DFT results

With r²SCAN, we obtain for La₃SbO₄(OH) (R3m) a V/N of 18 Å3/atom.
With RPBE, we obtain for LiCuO₂ (C2/m) (compare: structure) a volume V from the Hammer–Hansen–Nørskov functional (RPBE) of 10.36 Å3/atom and a ΔEf (RPBE) of -0.969 eV/atom.
Calculations on HoPt₂Si₂ (I4/mmm) with r²SCAN (remark: 4f levels left out) yield a computed energy gap of 0.0 eV.
With PBE, we obtain for EuGa (Pm3̄m) a maximum atomic magnetic moment μ_max of 6.77 Bohr magnetons, a net magnetization of 0.00 T, a magnitude of the spin polarisation of the Fermi-level density of states of 0.0 % and an energy gain of the FM state over the most stable alternative spin configuration of -12 meV per magnetic atom.
Calculations on KLu₂AuO₄ (P6̄m2) with r²SCAN+rVV10 yield a computed Eg (direct) of 3.05 eV.
Calculations on NH₄H₂PBr₂ (C2/m) with r²SCAN+D4 yield a V/N of 15 Å3/atom.
With r²SCAN, we obtain for BiZrF₇ (Cmcm) a V/N of 19 Å3/atom.
With r²SCAN, we obtain for the (211) surface of B2 TiNi (Pm-3m) (no spin) a γ_surf of 1.9 J/m^2.
Calculations on MnCrO4 (Cmmm) with r²SCAN+U (remark: the magnetic order is undecided) yield a maximum atomic magnetic moment μ_max of 2.66 Bohr magnetons, a net magnetization of 1.03 T and an energy gain of the FM state over the most stable alternative spin configuration of 0.0 meV per magnetic atom. Experiment gives Mn0.5Cr0.5O2 (alloy, orthorhombically distorted rutile, CaCl2 type, Pnnm) a saturation moment per atom of 0.107 μB.
With HSEsol, we obtain for NaLi₃Cl₄ (Cmmm) a computed Eg (direct) of 7.30 eV, a crystallographic density Dx of 2.19 g/cm^3 and a ΔE vs. competing phases of 19 meV atom⁻¹.
Calculations on KFeCl₄ (Ama2) with PBE yield a computed Eg (direct) of 1.59 eV.
With r²SCAN+rVV10, we obtain for CsPb2ScO6 (P-31m) a magnetic moment per atom of 0.0 μB per atom.
With r²SCAN+rVV10, we obtain for RbTiCl₃ (P6̄m2) a V/N of 25 Å3/atom.
With r²SCAN, we obtain for LiNbO3-type FeTiO₃ a V/N of 10 Å3/atom. When FeTiO3 (R-3) is measured, the volume is 10.53 Å³/atom (diffraction).
With r²SCAN+rVV10, we obtain for FeBrCl₂ (C2/m) a maximum atomic magnetic moment μ_max of 3.93 Bohr magnetons, a net magnetization of 0.00 T and an energy gain of the FM state over the most stable alternative spin configuration of -10 meV per magnetic atom.
Calculations on ZrCo₃B₂ (R3̄m) with r²SCAN yield a crystallographic density Dx of 7.98 g/cm^3, a ΔE vs. competing phases of 47 meV atom⁻¹, a cohesive energy of 5.86 eV/atom and a Fermi-level density of states of 0.37 per eV per atom.
With r²SCAN+U, we obtain for BaCeMo2O6 (P21) an E_f of -2.8 eV/atom.
With HSE06+D3, we obtain for SiS₂ (R3) a computed energy gap of 4.1 eV.
Calculations on LuSc₂Hf₆ (R3m) with r²SCAN (remark: the magnetic order is undecided) yield a maximum atomic magnetic moment μ_max of 0.31 Bohr magnetons, a net magnetization of 0.08 T, a magnitude of the spin polarisation of the Fermi-level density of states of 17 % and an energy gain of the FM state over the most stable alternative spin configuration of 0.0 meV per magnetic atom.
With PBE, we obtain for AgRuF₈ (P1̄) a maximum atomic magnetic moment μ_max of 1.40 Bohr magnetons, a net magnetization of 0.00 T and an energy gain of the FM state over the most stable alternative spin configuration of -15 meV per magnetic atom.
Calculations on RaBaF₄ (R3̄m) with r²SCAN yield a V/N of 21 Å3/atom.
With r²SCAN0, we obtain for NaBeCl₃ (C2/m) a V/N of 22 Å3/atom.
Calculations on Ni₃Pb₂Bi₂ (R3̄m) with r²SCAN yield a crystallographic density Dx of 10.36 g/cm^3, a ΔE vs. competing phases of 173 meV atom⁻¹, a cohesive energy of 3.28 eV/atom and a Fermi-level density of states of 0.57 per eV per atom.
Calculations on EuIn2 (Cmmm) with PBE yield a magnetic moment per atom of 2.4 μB per atom.